Computed values

When KTlAs2F12 [P-1] is calculated with PET-MAD-S 1.6 (machine-learned potential), the softest optical mode frequency at q = 0 (negative if unstable) is 41.91 cm^-1.
When VNb5N3 [Cm] (+1.5% equibiaxial strain in (001), other strain components zero) is calculated with RPBE, the density of electronic states g(E) within roughly 0.2 eV on either side of the Fermi level is 0.477 states/eV per atom.
As measured, unstrained K3NaCr2O8 (P-3m1) has a volume of 15.97 Å³/atom (diffraction). When K3NaCr2O8 [P-3m1] (-2% uniaxial strain along [0001]) is calculated with SevenNet-l3i5 (machine-learned potential), the volume per atom is 16.6 A^3/atom.
When ZnS (P63mc) is measured, the volume is 19.81 Å³/atom (4-layer polytype, diffraction). When 4H-zinc(II) sulfide [P6_3mc] is calculated with Stillinger-Weber (force field), the volume per atom is 19.8 A^3/atom.